Calculated properties

compound & symmetry & theory & average volume per atom [Å³/atom] & lab value \\
\hline
B32 NaIn & - & r2SCAN meta-GGA & 25 & volume = 24.63 Å³/atom (diffraction) \\
cubic KLaO$_2$ & Fd$\bar{3}$m & r2SCAN meta-GGA & 18 & KLaO2 (R-3m): volume = 18.49 Å³/atom (diffraction) \\
FeMoCl4 & P-42c & r²SCAN+U+rVV10 & 26 & - \\
tetragonal LiPb$_2$NbO$_5$ & P4mm & r2SCAN meta-GGA & 15 & - \\
orthorhombic Mn$_3$Ni$_4$Cu$_2$Al$_3$ & Immm & DFT (PBE) & 12 & - \\
CrSiP2N6 & C2/c & r2SCAN meta-GGA & 9 & - \\
monoclinic InTeBr & P2$_1$/c & DFT (PBE) & 41 & volume = 34.31 Å³/atom (diffraction) \\
rhombohedral CoTcO$_3$ & R$\bar{3}$ & r²SCAN+U & 11 & - \\
rhombohedral Sr$_3$Sb$_2$Te$_2$S$_4$ & R$\bar{3}$m & r²SCAN+rVV10 & 29 & - \\
hexagonal Fe$_3$Al & P6$_3$/mmc & DFT (PBE) & 12 & - \\
hexagonal MoB$_2$ & P6$_3$/mmc & r2SCAN meta-GGA & 10 & MoB2 (P6/mmm): volume = 8.36 Å³/atom (diffraction) \\
orthorhombic ErAsTe & Pnma & r2SCAN meta-GGA & 25 & volume = 24.27 Å³/atom (153 K, diffraction) \\
monoclinic Rb$_3$Co$_3$F$_{14}$ & C2/m & r²SCAN+U & 16 & - \\
monoclinic PbSnF$_4$ & P2$_1$ & r2SCAN meta-GGA & 17 & - \\
monoclinic LiRhGe$_2$O$_6$ & C2/c & r2SCAN meta-GGA & 11 & - \\
Zr5Sb3P & P63/mcm & r2SCAN meta-GGA & 21 & - \\
cubic Cs$_2$SbBr$_6$ & Fm$\bar{3}$m & r²SCAN+rVV10 & 35 & - \\
tetragonal SrSnF$_4$ & P4/nmm & r²SCAN+rVV10 & 15 & - \\
NaTaF6 & Fm-3m & r²SCAN0 & 18 & - \\
tetragonal Ti$_5$Al$_{11}$ & I$\bar{4}$m2 & r2SCAN meta-GGA & 16 & - \\
cubic GdPt$_4$Tl & F$\bar{4}$3m & r2SCAN meta-GGA & 19 & - \\
monoclinic K$_2$TeO$_3$ & Cm & HSE06 hybrid DFT & 21 & K2TeO3 (P-3): volume = 20.11 Å³/atom (diffraction) \\
rhombohedral HfIrPt$_2$ & R$\bar{3}$m & r2SCAN meta-GGA & 16 & - \\
Ti2Rh6H & Fm-3m & r2SCAN meta-GGA & 13 & - \\